In experiments on LaInO3 (Pnma), a = 5.938, b = 8.214, c = 5.723 Å (295 K, X-ray diffraction, on the paper's own axes). With DFT-PBE, we obtain for orthorhombic LaInO3 (-1.5% uniaxial strain along [010]) a length of lattice vector a of 6.041 Å, a b-axis length of 8.221 Å, a lattice parameter c of 5.795 Å, a ρ of 6.963 g/cm^3, a mean NN distance of 2.231 Å and a shortest O–X distance (X in the first shell) of 2.193 Å. Experiment gives SrSnO3 (perovskite, Pnma) at ambient pressure a density of 6.434 g/cm³ (from unit-cell volume). With DFT-PBE, we obtain for cubic SrSnO3 (space group #221) (at 3 GPa) a length of lattice vector a of 4.084 Å, a ρ of 6.198 g/cm^3, a mean NN distance of 2.211 Å and a mean distance between the tin site and the 6 closest atoms of 2.042 Å. With DFT-PBEsol, we obtain for the indium gallium antimonide InGa2Sb3 (space group #119) a length of lattice vector a of 4.432 Å, a lattice parameter c of 18.69 Å, a ρ of 5.606 g/cm^3 and a mean NN distance of 2.687 Å. In experiments on LiMnPO4 (Pnma), a = 10.456 Å (olivine, powder XRD, on the paper's own axes) and the density is 3.34 g/cm³ (lithiophilite, specific gravity). With DFT-PBEsol, we obtain for LiMnPO4 (space group Pnma) (remark: not the ground state) a length of lattice vector a of 10.39 Å, a b-axis length of 6.078 Å, a lattice parameter c of 4.719 Å, a ρ of 3.497 g/cm^3, a mean NN distance of 1.708 Å and a shortest interatomic distance involving Mn of 2.107 Å. Measurements on RuSb2 (Pnnm) find a = 5.951, b = 6.674, c = 3.179 Å (diffraction, on the paper's own axes) and a density of 9.063 g/cm³ (loellingite, 298 K). With DFT-PBEsol, we obtain for marcasite-type RuSb2 a length of lattice vector a of 5.957 Å, a b-axis length of 6.663 Å, a lattice parameter c of 3.174 Å, a ρ of 9.084 g/cm^3 and a mean NN distance of 2.615 Å. With DFT-PBEsol, we obtain for the strontium zirconium lead oxide Sr2ZrPbO6 (space group #87) a length of lattice vector a of 5.793 Å, a lattice parameter c of 8.418 Å, a ρ of 6.697 g/cm^3 and a mean NN distance of 2.184 Å. With DFT-PBE, we obtain for Ni21C6Sb2 (space group #225) a length of lattice vector a of 10.49 Å. Experimentally, unstrained CaTiO3 (I4/mcm) has a = 5.498, c = 7.783 Å (298 K, diffraction). Experimentally, unstrained CaTiO3 (Pnma) has a density of 4 g/cm³. With DFT-PBE, we obtain for tetragonal CaTiO3 (space group I4/mcm) (+2% biaxial strain in the (001) plane) a length of lattice vector a of 5.518 Å, a lattice parameter c of 7.736 Å, a ρ of 3.834 g/cm^3, a mean NN distance of 2.065 Å, a shortest Ca–X distance (X in the first shell) of 2.461 Å and a d_max from Ca to its first coordination shell of 2.759 Å.